Computed values

1. SnSiGe2 (R3m), +2.4% biaxial strain in the (0001) plane: DFT-PBE a 4.272 angstrom, lattice constant c 20.34 angstrom, mass per unit volume 4.524 g cm⁻³, average nearest-neighbor distance 2.513 angstrom, shortest Si nearest-neighbour distance 2.419 angstrom, longest Si–neighbour distance in the first coordination sphere 2.568 angstrom
2. tetragonal BaCaTi$_{2}$O$_{6}$ (P4mm, No. 99), +1% uniaxial strain along [110]: DFT-PBE a 3.929 angstrom, lattice constant c 8.333 angstrom, mass per unit volume 4.766 g cm⁻³, average nearest-neighbor distance 2.044 angstrom, shortest Ca nearest-neighbour distance 2.519 angstrom, longest Ca–neighbour distance in the first coordination sphere 2.805 angstrom
3. TiMoS3 (P21/m): DFT (r2SCAN) a 6.137 angstrom, b-axis lattice constant 3.286 angstrom, lattice constant c 8.738 angstrom, mass per unit volume 4.696 g cm⁻³, average nearest-neighbor distance 2.393 angstrom, lattice angle β of the conventional cell 105.6 °
4. orthorhombic V$_{2}$NbTa$_{2}$C$_{5}$ (Immm, No. 71), +1.2% uniaxial strain along [010]: DFT-PBE a 3.090 angstrom, b-axis lattice constant 4.436 angstrom, lattice constant c 15.41 angstrom, mass per unit volume 9.699 g cm⁻³, average nearest-neighbor distance 2.166 angstrom, shortest V nearest-neighbour distance 2.146 angstrom
5. monoclinic RuCoNi$_{2}$Si$_{8}$ (P2/m, No. 10): DFT (LDA) a 6.637 angstrom, b-axis lattice constant 3.772 angstrom, lattice constant c 6.639 angstrom, mass per unit volume 5.346 g cm⁻³, average nearest-neighbor distance 2.300 angstrom, lattice angle β of the conventional cell 110.2 °
6. tetragonal Ta$_{3}$Ru$_{5}$B$_{2}$ (P4/mbm, No. 127), -1.2% uniaxial strain along [110]: DFT-PBE a 9.411 angstrom
7. double perovskite CrMn$_{2}$SbO$_{6}$: PBE+U a 5.307 angstrom, b-axis lattice constant 5.446 angstrom, lattice constant c 9.311 angstrom, lattice angle β of the conventional cell 124.4 °; vs measured: a = 5.218, b = 5.371 Å (300 K, neutron powder diffraction, on the paper's own axes)
8. wurtzite InSb, +1% biaxial strain in the (11-20) plane: DFT-PBE a 4.708 angstrom, lattice constant c 7.779 angstrom, mass per unit volume 5.306 g cm⁻³, average nearest-neighbor distance 2.879 angstrom, shortest Sb nearest-neighbour distance 2.879 angstrom, longest Sb–neighbour distance in the first coordination sphere 2.901 angstrom; vs measured: InSb (P63mc): a = 4.571, c = 7.522 Å (nanostructure, X-ray diffraction); unstrained InSb (cubic, F-43m): density = 5.775 g/cm³ (300 K)
9. monoclinic ordered Ga$_{0.5}$Al$_{0.5}$P (Cm, No. 8), +1.6% biaxial strain in the (001) plane: DFT-PBEsol a 13.00 angstrom, b-axis lattice constant 3.922 angstrom, lattice constant c 6.611 angstrom, mass per unit volume 3.185 g cm⁻³, average nearest-neighbor distance 2.370 angstrom, shortest Ga nearest-neighbour distance 2.367 angstrom
10. 3R-AgAlO$_{2}$, -2.4% uniaxial strain along [0001]: DFT-PBEsol a 2.897 angstrom, lattice constant c 17.83 angstrom, mass per unit volume 6.412 g cm⁻³, average nearest-neighbor distance 1.946 angstrom, shortest Al nearest-neighbour distance 1.913 angstrom, longest Al–neighbour distance in the first coordination sphere 1.913 angstrom; vs measured: unstrained AgAlO2 (R-3m): a = 2.89, c = 18.27 Å
11. monoclinic ScYAl$_{2}$N$_{4}$ (P2/m, No. 10), -4.5% biaxial strain in the (010) plane: DFT-PBEsol a 5.081 angstrom, b-axis lattice constant 3.212 angstrom, lattice constant c 5.157 angstrom, mass per unit volume 5.111 g cm⁻³, average nearest-neighbor distance 2.046 angstrom, shortest N nearest-neighbour distance 1.961 angstrom
12. hexagonal LaFe$_{9}$P$_{5}$ (P6$_{3}$/mmc, No. 194): DFT-PBE a 6.713 angstrom, lattice constant c 9.998 angstrom
13. rhombohedral La$_{2}$CrNiO$_{6}$ (R$\bar{3}$, No. 148): DFT-PBEsol a 5.492 angstrom, lattice constant c 13.05 angstrom, mass per unit volume 7.082 g cm⁻³, average nearest-neighbor distance 2.018 angstrom
14. orthorhombic AuAg$_{2}$Bi$_{2}$ (Cmce, No. 64), at 2 GPa: DFT (r2SCAN) a 10.66 angstrom, b-axis lattice constant 8.650 angstrom, lattice constant c 4.975 angstrom, mass per unit volume 12.03 g cm⁻³, average nearest-neighbor distance 2.897 angstrom, shortest Ag nearest-neighbour distance 2.831 angstrom
15. rhombohedral ordered Hf$_{0.25}$Zr$_{0.75}$N (R$\bar{3}$m, No. 166), -0.75% uniaxial strain along [0001]: DFT-PBEsol a 3.213 angstrom, lattice constant c 31.28 angstrom, mass per unit volume 9.053 g cm⁻³, average nearest-neighbor distance 2.256 angstrom, shortest Hf nearest-neighbour distance 2.236 angstrom, longest Hf–neighbour distance in the first coordination sphere 2.236 angstrom
16. hexagonal Mn$_{3}$Ni$_{3}$SbP$_{2}$ (P$\bar{6}$, No. 174), -1.2% biaxial strain in the (0001) plane: DFT-PBE a 6.050 angstrom, lattice constant c 3.583 angstrom, mass per unit volume 7.668 g cm⁻³, average nearest-neighbor distance 2.330 angstrom, shortest Sb nearest-neighbour distance 2.417 angstrom, longest Sb–neighbour distance in the first coordination sphere 2.738 angstrom
17. Ca2CuO2Cl2 (I4/mmm), -2.4% biaxial strain in the (001) plane: DFT-PBEsol a 3.738 angstrom, lattice constant c 15.53 angstrom, mass per unit volume 3.776 g cm⁻³, average nearest-neighbor distance 2.298 angstrom, shortest O nearest-neighbour distance 1.869 angstrom, longest O–neighbour distance in the first coordination sphere 1.869 angstrom; vs measured: unstrained Ca2CuO2Cl2 (I4/mmm): a = 3.868, c = 15.032 Å (single crystal, 293 K, single-crystal X-ray diffraction)
18. trigonal TaMoC$_{2}$ (P$\bar{3}$m1, No. 164): DFT-PBEsol a 2.976 angstrom, lattice constant c 5.668 angstrom, mass per unit volume 11.50 g cm⁻³, average nearest-neighbor distance 2.216 angstrom
19. rhombohedral ordered Ge$_{1.5}$Si$_{1.5}$N$_{4}$ (R3, No. 146), -1.2% biaxial strain in the (0001) plane: DFT-PBEsol a 9.296 angstrom, lattice constant c 5.814 angstrom, mass per unit volume 4.742 g cm⁻³, average nearest-neighbor distance 1.761 angstrom, shortest N nearest-neighbour distance 1.731 angstrom, longest N–neighbour distance in the first coordination sphere 1.859 angstrom
20. rhombohedral Sn$_{4}$GeSeTe$_{4}$ (R3m, No. 160), +1.2% biaxial strain in the (0001) plane: DFT-PBEsol a 4.390 angstrom, lattice constant c 52.96 angstrom, mass per unit volume 6.408 g cm⁻³, average nearest-neighbor distance 3.008 angstrom, shortest Ge nearest-neighbour distance 2.935 angstrom, longest Ge–neighbour distance in the first coordination sphere 2.983 angstrom
21. orthorhombic AlB$_{5}$N$_{6}$ (Amm2, No. 38): rev-vdW-DF2 a 6.642 angstrom, b-axis lattice constant 2.595 angstrom, lattice constant c 13.78 angstrom, mass per unit volume 2.309 g cm⁻³, average nearest-neighbor distance 1.477 angstrom, shortest Al nearest-neighbour distance 1.673 angstrom
22. rhombohedral ordered Ge$_{0.2}$Si$_{0.8}$ (R$\bar{3}$m, No. 166): DFT-PBEsol a 3.874 angstrom, lattice constant c 47.38 angstrom, mass per unit volume 2.993 g cm⁻³, average nearest-neighbor distance 2.359 angstrom, shortest Ge nearest-neighbour distance 2.381 angstrom, longest Ge–neighbour distance in the first coordination sphere 2.402 angstrom
23. cubic GeTe (Fm-3m): DFT-PBEsol a 5.893 angstrom, mass per unit volume 6.500 g cm⁻³, average nearest-neighbor distance 2.946 angstrom; vs measured: a = 6.01 Å (β, rock-salt, high-temperature phase, stable above 630-700 K), density = 6.14 g/cm³ (halite)
24. PtPdSi2 (Pmn21), -4.5% uniaxial strain along [100]: DFT (r2SCAN) a 3.403 angstrom, b-axis lattice constant 5.676 angstrom, lattice constant c 6.121 angstrom, mass per unit volume 10.04 g cm⁻³, average nearest-neighbor distance 2.435 angstrom, shortest Pd nearest-neighbour distance 2.431 angstrom
25. YMg3Si2 (P6/mmm), at 1.5 GPa: DFT-PBEsol a 5.660 angstrom, lattice constant c 4.264 angstrom, mass per unit volume 3.061 g cm⁻³, average nearest-neighbor distance 2.783 angstrom, shortest Mg nearest-neighbour distance 2.686 angstrom, longest Mg–neighbour distance in the first coordination sphere 2.830 angstrom
26. Si4C3Ge (Cm): DFT-PBE a 10.84 angstrom, b-axis lattice constant 2.789 angstrom, lattice constant c 6.763 angstrom, mass per unit volume 3.642 g cm⁻³, average nearest-neighbor distance 1.876 angstrom, lattice angle β of the conventional cell 99.78 °
27. tetragonal Ag$_{6}$InSn (P4/mmm, No. 123), +3% biaxial strain in the (001) plane: DFT-PBE a 4.419 angstrom, lattice constant c 7.971 angstrom, mass per unit volume 9.396 g cm⁻³, average nearest-neighbor distance 2.971 angstrom, shortest In nearest-neighbour distance 2.966 angstrom, longest In–neighbour distance in the first coordination sphere 3.125 angstrom
28. tetragonal AgScBi$_{2}$O$_{7}$ (I$\bar{4}$m2, No. 119), at 2.5 GPa: DFT-PBEsol a 3.990 angstrom, lattice constant c 20.32 angstrom, mass per unit volume 7.011 g cm⁻³, average nearest-neighbor distance 2.128 angstrom, average nearest-neighbor distance at the 6-coordinate Bi site 2.116 angstrom
29. trigonal ordered Hg$_{0.5}$Zn$_{0.5}$Te (P3m1, No. 156): DFT-PBE a 4.525 angstrom, lattice constant c 7.471 angstrom, mass per unit volume 6.533 g cm⁻³, average nearest-neighbor distance 2.737 angstrom, shortest Te nearest-neighbour distance 2.684 angstrom, longest Te–neighbour distance in the first coordination sphere 2.854 angstrom
30. tetragonal CuSiP$_{2}$ (I$\bar{4}$2d, No. 122), +1.2% biaxial strain in the (001) plane: DFT-PBE a 5.381 angstrom, lattice constant c 10.18 angstrom, mass per unit volume 3.462 g cm⁻³, average nearest-neighbor distance 2.287 angstrom, shortest Si nearest-neighbour distance 2.285 angstrom, longest Si–neighbour distance in the first coordination sphere 2.285 angstrom
31. monoclinic LiO$_{8}$ (C2/m, No. 12), -1% biaxial strain in the (001) plane: PBE+D3(BJ) a 7.912 angstrom, b-axis lattice constant 5.922 angstrom, lattice constant c 4.224 angstrom, mass per unit volume 2.427 g cm⁻³, average nearest-neighbor distance 1.342 angstrom, shortest O nearest-neighbour distance 1.244 angstrom
32. tetragonal PbZrO$_{3}$ (P4mm, No. 99), -2.25% biaxial strain in the (001) plane: DFT-PBE a 4.071 angstrom, lattice constant c 4.500 angstrom, mass per unit volume 7.715 g cm⁻³, average nearest-neighbor distance 2.127 angstrom, shortest O nearest-neighbour distance 1.959 angstrom, longest O–neighbour distance in the first coordination sphere 2.084 angstrom; vs measured: unstrained PbZrO3 (Pbam): density = 8.3 g/cm³